According to RPBE, Ba2CaOsO6 [Fm-3m] (at 3 GPa) has a total magnetic moment per atom of 0.19 μ_B/atom.
At the LDA level, trigonal Be₂AsI [P3m1, trigonal] shows a computed Eg of 1.13 eV.
At the SevenNet-0 (machine-learned potential) level, tetragonal HgPdSr₂O₄ [P4/mmm, tetragonal] (remark: without LO-TO splitting) shows a maximum zone-center phonon frequency (no LO-TO splitting) of 645 cm^-1.
According to SCAN, Pb5STe4 [I4/mmm] has an average electron effective mass of 0.21 m0.
According to MACE-MPA-0 (machine-learned potential), tetragonal CoFeMo₄B₄ [P4/m, tetragonal] has a volume per atom of 10.3 Å^3/atom.
At the rev-vdW-DF2 level, trigonal W₂Se₃Te [P3m1, trigonal] (+2.4% uniaxial strain parallel to [11̄00]) shows a computed Eg of 0.75 eV.
According to PET-OMat-S (machine-learned potential), rhombohedral MgTi [R3̄m, rhombohedral] has a formation energy per atom of 0.20 eV per atom.
According to PET-OMat-S (machine-learned potential), orthorhombic ZnHg₂Se₂Te [Immm, orthorhombic] has a formation energy per atom of -0.10 eV per atom.
According to LDA, GeSi3O8 [C2/m] (+1.5% biaxial strain in the (100) plane, other dimensions held) has an average electron effective mass of 0.46 m0.
According to MACE-MPA-0 (machine-learned potential), trigonal ScAlO₃ [P3m1, trigonal] has a second-order elastic constant C44 of 26.82 GPa, a νH of 0.252, a polycrystalline longitudinal elastic wave velocity vl of 6.761 km/s, a polycrystalline transverse sound velocity of 3.892 km/s and a Debye temperature derived from elastic moduli of 567.2 K. In experiments on ScAlO3 (perovskite, Pnma), the longitudinal speed of sound is 10.08 km/s (isotropic aggregate value) and the transverse speed of sound is 5.72 km/s (isotropic aggregate).
According to r²SCAN, orthorhombic Ta₂NbZrSi₄ [Pmmm, orthorhombic] (remark: doubtful: it includes the strain energy of another functional's geometry) has a formation energy per atom of -0.30 eV per atom.
According to PBEsol, trigonal SnHfS₂Se₂ [P3m1, trigonal] (-3% (0001) biaxial strain) (remark: doubtful: the gap is so narrow that the bands may be crossed or inverted) has a computed smallest valence-to-conduction band gap at the same k-point of 0.934 eV.
According to CHGNet 0.3.0 (machine-learned potential), YIr2Si2 [I4/mmm] has a volume per atom of 16.6 Å^3/atom. Experimentally, YIr2Si2 (P4/nmm) has a volume of 16.12 Å³/atom (293 K, diffraction).
At the PBE level, w-BN [P6₃mc, hexagonal] (+3% uniaxial strain parallel to [0001]) shows a computed Eg of 5.31 eV. Experimentally, unstrained BN (hexagonal, P63/mmc) has a band gap of 6.0 eV.
At the PBEsol level, trigonal ZnCdS₂ [P3m1, trigonal] (+2% (0001) biaxial strain) (remark: without LO-TO splitting) shows a maximum zone-center phonon frequency (no LO-TO splitting) of 318 cm^-1.
At the SevenNet-l3i5 (machine-learned potential) level, Ge3Sb2S3Te3 [Cm] (-1.5% biaxial strain in the (100) plane) shows a volume per atom of 28.1 Å^3/atom.
According to r²SCAN, orthorhombic AlRu₅Ta₂Ti₂ [Amm2, orthorhombic] (-1% uniaxial strain parallel to [001]) has a volume per atom of 14.7 Å^3/atom.
At the r²SCAN level, orthorhombic TiKOTe [Pmm2, orthorhombic] (+2% (010) biaxial strain) shows a D(E) averaged from about 0.2 eV below to about 0.2 eV above EF of 0.133 states/eV per atom, a spin polarization P close to the Fermi level of 49.44 % and a maximum site-projected spin moment of 0.910 μB.
According to PBE, Y2O3 [P-3m1] (on the lattice of Gd2O3) has a computed smallest valence-to-conduction band gap at the same k-point of 4.113 eV. Experiment gives unstrained Y2O3 (Ia-3) an optical gap of 5.61 eV (polycrystal, Tauc analysis of the UV absorption edge).
According to r²SCAN, VHfSSe3 [P3m1] (spins alternating (10-10) planes) has a D(E) averaged from about 0.4 eV below to about 0.4 eV above EF of 0.367 states/eV per atom and a maximum site-projected spin moment of 1.257 μB.
At the PBE+U level, KEuCr4As4 [P4/mmm] shows a formation energy per atom of -0.34 eV per atom.
At the PBE level, fluorite-type CoSi₂ (-1.5% (001) biaxial strain) shows a D(E) averaged from about 0.2 eV below to about 0.2 eV above EF of 0.349 states/eV per atom, a mean Fermi speed of 7.332 10⁵ m/s, an energy relative to the unstrained structure of 3.727 meV atom⁻¹ and an average of the two in-plane principal stresses (tension taken as positive) of -3.011 GPa.
According to LDA, SiIn [Fm-3m] (remark: doubtful: it includes the strain energy of another functional's geometry) has a relative total energy (I4̄m2 phase taken as zero) of 4.15 meV atom⁻¹.
According to PBEsol, monoclinic SnGe₂Si₃N₈ [Pm, monoclinic] (-2% uniaxial strain parallel to [100]) has a cell length a of 7.771 Å, a unit-cell edge length b of 3.050 Å, a unit-cell parameter c of 8.000 Å, a density of 4.587 g/cm3, an average nearest-neighbor distance of 1.774 Å and a shortest Sn–X distance (X in the first shell) of 1.955 Å.
According to vdW-DF, cubic AlPd₃ [Pm3̄m, cubic] (in the Ni₃Al lattice) (remark: without LO-TO splitting) has a maximum zone-center phonon frequency (no LO-TO splitting) of 378 cm^-1.
At the r²SCAN level, hexagonal In₆Au₄K [P6̄m2, hexagonal] shows a volume per atom of 23.3 Å^3/atom. Measurements on In6Au4K (P-6m2) find a volume of 22.70 Å³/atom (293 K, diffraction).
At the PBE+D3 level, GaP (+1.6% (001) biaxial strain) (remark: without LO-TO splitting) shows a maximum zone-center phonon frequency (no LO-TO splitting) of 352 cm^-1. Experiment gives unstrained GaP (zinc blende, F-43m) a highest zone-centre phonon of 367.3 cm⁻¹ (300 K, Raman scattering).
At the r²SCAN level, Ag3Zn3CdSn [Pmm2] (+1.6% biaxial strain in the (100) plane, other dimensions held) (remark: doubtful: the k-mesh, or the interpolation on it, may be too coarse) shows a D(E) averaged from about 0.2 eV below to about 0.2 eV above EF of 0.290 states/eV per atom.
According to MACE-MPA-0 (machine-learned potential), rhombohedral MgB₂HfO₆ [R3̄, rhombohedral] has a lowest zone-center optical phonon frequency (negative if imaginary) of 151.2 cm^-1.
According to WC, ScIn2GaN4 [P3m1] (+1.2% biaxial strain in the (0001) plane) has an average electron effective mass of 0.13 m0.
According to PBEsol, SnSe2 [Fd-3m] has a computed Eg of 0.18 eV. Measurements on SnSe2 (P-3m1) find a band gap of 1.2 eV (300 K, optical absorption).
At the PBEsol level, Ag3CdNiSe4 [P-43m] (spins alternating (111) planes) shows a total magnetic moment per atom of 0.00 μ_B/atom.